Computed values

When HfTiO4 (orthorhombic alpha-PbO2 type, disordered, Pbcn) is measured, the formation enthalpy is -2034 kJ/mol, or -3.513 eV/atom (powder, 298 K, oxide-melt solution calorimetry with tabulated oxide enthalpies).
Q: What does DFT-PBEsol give for HfTiO4 in C2/m (C2/m order with 25% unlike pairs) (remark: doubtful: it includes the strain energy of another functional's geometry)?
A: The heat of formation is -3.35 eV/atom.

Q: What does LAK give for ScNbO₄ in Cmmm, No. 65 (remark: doubtful: it includes the strain energy of another functional's geometry)?
A: The heat of formation is -3.30 eV/atom.

Task: estimate the DFT-PBEsol result for Hf₂VC₃ in I4/mmm, No. 139.
Answer: heat of formation -0.71 eV/atom

Q: What does rSCAN give for L12 NiAu3 in Pm-3m (remark: doubtful: it includes the strain energy of another functional's geometry)?
A: The heat of formation is 0.15 eV/atom.

Task: estimate the DFT-r2SCAN result for WGeSi in Amm2, No. 38.
Answer: heat of formation -0.06 eV/atom

Task: estimate the PBE+U result for NaMnZr₂F₁₁ in C2/m, No. 12.
Answer: heat of formation -3.79 eV/atom

Q: What does r2SCAN+rVV10 give for GeBiSbTe₄ in R-3m, No. 166 (remark: doubtful: it includes the strain energy of another functional's geometry)?
A: The heat of formation is -0.14 eV/atom.

In the lab, GeSe (Pnma) shows a formation enthalpy of -50.3 kJ/mol, or -0.261 eV/atom (298.15 K, fluorine combustion calorimetry).
Q: What does DFT (LDA) give for α-GeSe?
A: The heat of formation is -0.22 eV/atom.

Q: What does DFT-PBE give for Au2CuInSb in P3m1?
A: The heat of formation is -0.03 eV/atom.

In the lab, VB2 (P6/mmm) shows a formation enthalpy of -212.1 kJ/mol (298 K, solute-solvent drop calorimetry).
Q: What does DFT-PBE give for AlB2-type VB₂ in P6/mmm, No. 191?
A: The heat of formation is -0.75 eV/atom.

Task: estimate the DFT (LDA) result for CdSnO₂ in P4mm, No. 99.
Answer: heat of formation -1.29 eV/atom

Q: What does DFT (LDA) give for BiNbBr8 in C2/m (remark: doubtful: it includes the strain energy of another functional's geometry)?
A: The heat of formation is -1.04 eV/atom.

Task: estimate the DFT-PBE result for Li₂VSe₂ in Fmm2, No. 42 (remark: doubtful: it includes the strain energy of another functional's geometry).
Answer: heat of formation -0.77 eV/atom

Task: estimate the DFT-PBE result for Pd₂Co₂SeSTe₂ in P3m1, No. 156.
Answer: heat of formation -0.16 eV/atom

Task: estimate the DFT-PBE result for W3Tc in Pm-3n.
Answer: heat of formation 0.05 eV/atom

Q: What does rVV10 give for PbCdPF in P4/nmm?
A: The heat of formation is -0.88 eV/atom.

Task: estimate the MACE-MPA-0 (machine-learned potential) result for L12 Fe₃Au.
Answer: heat of formation 0.14 eV/atom

Q: What does DFT-PBEsol give for Ag₂ZnSnO₄ in P-3m1, No. 164?
A: The heat of formation is -0.78 eV/atom.

In experiments on CuGaTe2 (I-42d), the formation enthalpy is -168.2 kJ/mol, or -0.4358 eV/atom.
Task: estimate the DFT-r2SCAN result for CuGaTe₂ in C2/m, No. 12.
Answer: heat of formation -0.11 eV/atom

Task: estimate the SCAN result for RuPtS4 in Cmmm (remark: doubtful: it includes the strain energy of another functional's geometry).
Answer: heat of formation -0.25 eV/atom

Q: What does SevenNet-l3i5+D3(BJ) (machine-learned potential) give for InGaSe2 in R3m?
A: The heat of formation is -0.50 eV/atom.

Task: estimate the DFT (LDA) result for W₂SeTe₃ in C2/m, No. 12.
Answer: heat of formation -0.12 eV/atom

Q: What does DFT-PBEsol give for ZnMnTe₂ in Pmmm, No. 47?
A: The heat of formation is -0.05 eV/atom.

Q: What does DFT-r2SCAN give for MnFe₂Pt₂Ni₇ in Pmm2, No. 25 (remark: doubtful: it includes the strain energy of another functional's geometry)?
A: The heat of formation is -0.23 eV/atom.